DFT results

zinc-blende beryllium sulphide | GGA-PBEsol | G_VRH: 66.06 GPa | Hill-averaged Young's modulus: 161.5 GPa | C11: 159.8 GPa | C12: 65.50 GPa | C44: 82.83 GPa | highest zone-center phonon frequency of the computed cell: 662.1 1/cm
SiC7 (P-43m) | PET-OMAD-S (machine-learned potential) | G_VRH: 309.9 GPa | Hill-averaged Young's modulus: 711.0 GPa | highest zone-center phonon frequency of the computed cell: 1223 1/cm | mixing enthalpy (reference states: Si and C, both in space group Fd-3m): 408.9 meV per atom | ν (Hill average): 0.147 | Vickers hardness (empirical model): 46.79 GPa
zinc-blende mercuric telluride, 4 GPa | GGA-PBEsol | G_VRH: 11.75 GPa | Hill-averaged Young's modulus: 33.17 GPa | C11: 70.59 GPa | C12: 58.50 GPa | C44: 18.29 GPa | ν (Hill average): 0.412; vs experiment: HgTe (F-43m) at ambient pressure: shear modulus 14.7 GPa, Young's modulus 39.4 GPa (290 K, Hill average from single-crystal stiffnesses), C44 22.2 GPa, Poisson's ratio 0.344 (isotropic average of measured elastic constants); HgTe (zincblende, F-43m) at ambient pressure: C11 54.8 GPa (290 K), C12 38.1 GPa (290 K)
rock-salt barium selenide | GGA-PBEsol | G_VRH: 22.80 GPa | Hill-averaged Young's modulus: 57.56 GPa | C11: 93.54 GPa | C12: 13.78 GPa | C44: 15.40 GPa
GaBP2 (P-4m2), (001) in-plane biaxial strain of -1% | GGA-PBEsol | G_VRH: 83.04 GPa | Hill-averaged Young's modulus: 203.7 GPa | C11: 243.4 GPa | C12: 41.16 GPa | C13: 77.33 GPa | C33: 241.2 GPa
Sr2HgN2 (I4/mmm) | GGA-PBEsol | G_VRH: 38.69 GPa | Hill-averaged Young's modulus: 97.89 GPa | C11: 118.2 GPa | C12: 32.62 GPa | C13: 36.31 GPa
ScLiGe (P63mc) | SevenNet-l3i5 (machine-learned potential) (remark: doubtful) | G_VRH: 40.39 GPa | Hill-averaged Young's modulus: 100.3 GPa | C11: 122.8 GPa | C12: 46.00 GPa | C13: 37.27 GPa | C33: 99.87 GPa
ZnKP (P6_3/mmc) | PET-OMAD-S (machine-learned potential) | G_VRH: 26.93 GPa | Hill-averaged Young's modulus: 65.48 GPa | C11: 119.3 GPa | C12: 33.77 GPa | C13: 11.99 GPa | C33: 42.47 GPa
palladium (Fm-3m) | SevenNet-l3i5 (machine-learned potential) | G_VRH: 53.12 GPa | Hill-averaged Young's modulus: 144.0 GPa | C11: 204.0 GPa | C12: 147.3 GPa | C44: 80.80 GPa | ν (Hill average): 0.355; vs experiment: shear modulus 43 GPa (polycrystal, coarse-grained, fully dense), Young's modulus 113 GPa (291 K), C11 227.1 GPa (single crystal, 300 K), C12 171 GPa (fcc, single crystal), C44 71.2 GPa (single crystal), Poisson's ratio 0.375
Al2AsSb (P-4m2), (001) in-plane biaxial strain of +1% | GGA-PBEsol | G_VRH: 33.36 GPa | Hill-averaged Young's modulus: 84.23 GPa | C11: 108.8 GPa | C12: 24.73 GPa | C13: 44.53 GPa
hexagonal diamond silicon (P6_3/mmc) | GGA-PBEsol | G_VRH: 60.03 GPa | Hill-averaged Young's modulus: 148.5 GPa | C11: 184.5 GPa | C12: 55.48 GPa | C13: 38.69 GPa; vs experiment: Si (Fd-3m): shear modulus 66.2 GPa, Young's modulus 169 GPa (single crystal, bulk crystal)
MgCdSe2 (R3m) | GGA-PBEsol | G_VRH: 15.10 GPa | Hill-averaged Young's modulus: 41.16 GPa | C11: 75.75 GPa | C12: 40.37 GPa | C13: 34.82 GPa
AuPd2In (P-3m1) | PET-MAD-S 1.6 (machine-learned potential) | G_VRH: 34.29 GPa | Hill-averaged Young's modulus: 94.07 GPa | C11: 136.3 GPa | C12: 99.58 GPa | C13: 109.2 GPa | C33: 237.0 GPa
NaLi5S3 (Imm2) | PET-OMat-S (machine-learned potential) | G_VRH: 18.14 GPa | Hill-averaged Young's modulus: 46.61 GPa | highest zone-center phonon frequency of the computed cell: 437.3 1/cm | E_mix (ref. Li2S and Na2S, both Fm-3m): 35.01 meV per atom | ν (Hill average): 0.285 | v_L (polycrystal): 5.999 km/s
KF (Fm-3m) | GGA-PBEsol | G_VRH: 18.28 GPa | Hill-averaged Young's modulus: 46.46 GPa | C11: 71.57 GPa | C12: 14.92 GPa | C44: 13.53 GPa | highest zone-center phonon frequency of the computed cell: 202.6 1/cm; vs experiment: shear modulus 16.7 GPa (NaCl structure, polycrystal, 298 K, Voigt-Reuss-Hill average of single-crystal constants, from single-crystal elastic constants), Young's modulus 41 GPa, C11 64.85 GPa (B1, single crystal, 298 K, adiabatic), C12 14.27 GPa (single crystal, 298 K), C44 12.5 GPa (rocksalt)
GaScN2 (P3m1), (0001) in-plane biaxial strain of +1% | GGA-PBEsol | G_VRH: 57.20 GPa | Hill-averaged Young's modulus: 152.1 GPa | C11: 251.5 GPa | C12: 117.3 GPa | C13: 117.1 GPa
Sr4SeS3 (Pm-3m) | PET-OMAD-S (machine-learned potential) | G_VRH: 30.76 GPa | Hill-averaged Young's modulus: 76.13 GPa | highest zone-center phonon frequency of the computed cell: 196.6 1/cm | E_mix (ref. SrS and SrSe, both Fm-3m): 10.34 meV per atom | ν (Hill average): 0.237 | v_L (polycrystal): 4.738 km/s
ScAlN2 (R-3m), +1.12% shear strain between [0001] and [11-20] | GGA-PBEsol | G_VRH: 160.5 GPa | Hill-averaged Young's modulus: 391.4 GPa | energy relative to the unstrained structure: 0.546 meV per atom | τ_shear: 1.609 GPa | ν (Hill average): 0.220
antifluorite Rb2S (Fm-3m), at 2 GPa | GGA-PBEsol | G_VRH: 8.08 GPa | Hill-averaged Young's modulus: 21.97 GPa | C11: 39.38 GPa | C12: 19.51 GPa | C44: 7.03 GPa
potassium iodide (Fm-3m) | GGA-PBE | G_VRH: 5.80 GPa | Hill-averaged Young's modulus: 14.81 GPa | C11: 25.39 GPa | C12: 3.85 GPa | C44: 3.74 GPa; vs experiment: shear modulus 6 GPa, Young's modulus 15 GPa (polycrystal, 298 K), C11 27.1 GPa (ultrasonic pulse technique), C12 4.3 GPa (cubic, single crystal, 298 K), C44 3.7 GPa (cubic, single crystal, 298 K)
aluminum antimonide (F-43m) | DFT-LDA | G_VRH: 29.65 GPa | Hill-averaged Young's modulus: 75.63 GPa | C11: 83.48 GPa | C12: 42.52 GPa | C44: 37.98 GPa; vs experiment: shear modulus 33 GPa (polycrystal, 298 K), Young's modulus 79.4 GPa (zincblende, isotropic polycrystal average), C11 87.69 GPa (single crystal, 298 K), C12 43 GPa, C44 41.55 GPa (sphalerite, 300 K, ultrasonic wave propagation)
beryllium hydride (P4_2/mnm) | GGA-PBEsol | G_VRH: 67.97 GPa | Hill-averaged Young's modulus: 161.5 GPa | C11: 132.2 GPa | C12: 59.04 GPa | C13: 39.73 GPa
Ca3AsCl3 (Pm-3m) | GGA-PBEsol | G_VRH: 27.10 GPa | Hill-averaged Young's modulus: 66.62 GPa | C11: 97.99 GPa | C12: 12.54 GPa | C44: 19.81 GPa
SnCuAuPd2 (P3m1) | PET-MAD-S 1.6 (machine-learned potential) | G_VRH: 11.80 GPa | Hill-averaged Young's modulus: 34.28 GPa | C11: 152.2 GPa | C12: 118.8 GPa | C13: 79.11 GPa | C33: 215.5 GPa
PbYS2 (P4/mmm) | PET-OMAD-S (machine-learned potential) | G_VRH: 24.17 GPa | Hill-averaged Young's modulus: 65.48 GPa | highest zone-center phonon frequency of the computed cell: 217.6 1/cm | E_mix (ref. YS and PbS, both Fm-3m): 113.7 meV per atom | ν (Hill average): 0.354
rock-salt yttrium arsenide (Fm-3m) | PET-OMAD-S (machine-learned potential) | G_VRH: 49.63 GPa | Hill-averaged Young's modulus: 124.7 GPa | C11: 196.9 GPa | C12: 29.41 GPa | C44: 34.46 GPa | ν (Hill average): 0.256
wurtzite CdTe (P63mc) | DFT-LDA | G_VRH: 14.69 GPa | Hill-averaged Young's modulus: 39.86 GPa | C11: 67.01 GPa | C12: 38.73 GPa | C13: 31.96 GPa; vs experiment: CdTe (F-43m): shear modulus 14.2 GPa, Young's modulus 36.5 GPa (polycrystal, 298 K, hot-pressed Irtran)
C (Fd-3m), at 3 GPa | GGA-PBEsol | G_VRH: 532.2 GPa | Hill-averaged Young's modulus: 1153 GPa | C11: 1084 GPa | C12: 150.5 GPa | C44: 580.8 GPa; vs experiment: C (cubic, Fd-3m) at ambient pressure: C12 125 GPa (single crystal); C (diamond, Fd-3m) at ambient pressure: shear modulus 534.3 GPa (Brillouin scattering), Young's modulus 1000 GPa, C11 1079 GPa (single crystal, 298 K, adiabatic), C44 577 GPa (293 K)
Al3GaP4 (P-43m) | GGA-PBEsol | G_VRH: 47.48 GPa | Hill-averaged Young's modulus: 120.4 GPa | highest zone-center phonon frequency of the computed cell: 433.6 1/cm | E_mix (ref. GaP and AlP, both F-43m): 3.088 meV per atom | ν (Hill average): 0.268 | Vickers hardness (empirical model): 7.169 GPa
Zn2SeTe (R3m) | PET-OMAD-S (machine-learned potential) | G_VRH: 24.42 GPa | Hill-averaged Young's modulus: 63.74 GPa | C11: 93.75 GPa | C12: 36.59 GPa | C13: 32.31 GPa | C33: 100.0 GPa
SnSi3 (P-4m2) | GGA-PBEsol | G_VRH: 45.97 GPa | Hill-averaged Young's modulus: 114.7 GPa | C11: 143.3 GPa | C12: 30.44 GPa | C13: 52.76 GPa | C33: 122.0 GPa
YKTe2 (R-3m) | PET-OMAD-S (machine-learned potential) | G_VRH: 17.87 GPa | Hill-averaged Young's modulus: 44.48 GPa | C11: 56.16 GPa | C12: 15.05 GPa | C13: 18.35 GPa | C33: 45.97 GPa